Computed values

* Ti3CoNi4Si4 [Pm]: PBEsol average volume per atom 12 Å³/atom
* Ti8C5 [R-3m], at 8 GPa: GFN1-xTB (tight binding) average volume per atom 11 Å³/atom
* Cu2TlSe2O10 [C2/m], (001) biaxial strain, ε = -3%: PBEsol average volume per atom 15 Å³/atom
* rutile-type SiO2: revPBE average volume per atom 8 Å³/atom; vs observed: volume 7.77 Å³/atom (diffraction)
* HgO [P3_121]: revPBE average volume per atom 17 Å³/atom; vs observed: HgO (Imm2): volume 16.13 Å³/atom (diffraction)
* InBO3 [Pmmn]: PBE average volume per atom 12 Å³/atom; vs observed: InBO3 (R-3c): volume 10.36 Å³/atom (296 K, diffraction)
* CdS [P3m1]: PBE average volume per atom 26 Å³/atom; vs observed: CdS (F-43m): volume 24.81 Å³/atom (diffraction)
* matlockite-type BaFBr [P4/nmm]: MACE-MPA-0 (machine-learned potential) average volume per atom 27 Å³/atom; vs observed: volume 25.20 Å³/atom (diffraction)
* Co3Pd2Ge2Si3 [Cmmm]: SevenNet-l3i5 (machine-learned potential) average volume per atom 14 Å³/atom
* Si2C3 [R3m]: rev-vdW-DF2 average volume per atom 10 Å³/atom
* CaNbO3 [Pm-3m], under 20 GPa pressure: PBEsol average volume per atom 12 Å³/atom
* Li2BiAsCl12 [P-1]: PBE average volume per atom 26 Å³/atom
* W2MoNbSe8 [P3m1], under 4 GPa pressure: rev-vdW-DF2 average volume per atom 19 Å³/atom
* VS2 [P-3m1]: LDA average volume per atom 16 Å³/atom
* Ni3Cu3InBi [Pm]: SevenNet-l3i5 (machine-learned potential) (remark: doubtful: it relaxed to a cell whose proportions differ from the given one's by over 8%) average volume per atom 15 Å³/atom
* Pt2Ge [P6_3/mmc]: PBE average volume per atom 16 Å³/atom
* LiBSe2 [R3m]: PBEsol average volume per atom 18 Å³/atom
* PtAg [P-6m2], +0.75% uniaxial strain along [0001]: PBEsol average volume per atom 16 Å³/atom
* WCr2N3 [P-6m2]: PBEsol average volume per atom 9 Å³/atom
* VFeO3 [R3]: revPBE average volume per atom 10 Å³/atom
* Co3Au3Al2 [Fmmm]: EAM (force field) average volume per atom 15 Å³/atom
* TiMo [R-3m], under 1.5 GPa pressure: r2SCAN average volume per atom 16 Å³/atom
* cooperite (PtS), (100) biaxial strain, ε = +3%: PBEsol average volume per atom 19 Å³/atom; vs observed: unstrained PtS (P42/mmc): volume 18.36 Å³/atom (diffraction)
* Zn4CdS5 [I-4m2]: PBEsol average volume per atom 20 Å³/atom
* beta-Co, -1.5% uniaxial deformation along [110]: PBEsol average volume per atom 10 Å³/atom; vs observed: unstrained Co (Fm-3m): volume 11.13 Å³/atom (diffraction)
* LaTe2 [Pa-3]: PBE+D3(BJ) average volume per atom 38 Å³/atom; vs observed: LaTe2 (P4/nmm): volume 31.74 Å³/atom (diffraction)
* HfSe2 [P4_2/mnm]: PET-OMat-S+D3(BJ) (machine-learned potential) average volume per atom 26 Å³/atom
* InAlP2 [P-4m2], (001) biaxial strain, ε = -0.5%: PBE average volume per atom 23 Å³/atom
* Ti3Co3GeSi2 [P-62m]: optB86b-vdW average volume per atom 13 Å³/atom
* Ti3Nb2VN6 [Amm2]: r2SCAN average volume per atom 10 Å³/atom
* Fe7Ni [C2/m]: LDA average volume per atom 10 Å³/atom
* body-centered cubic Ru: SevenNet-0 (machine-learned potential) average volume per atom 14 Å³/atom; vs observed: Ru (P63/mmc): volume 13.55 Å³/atom (diffraction)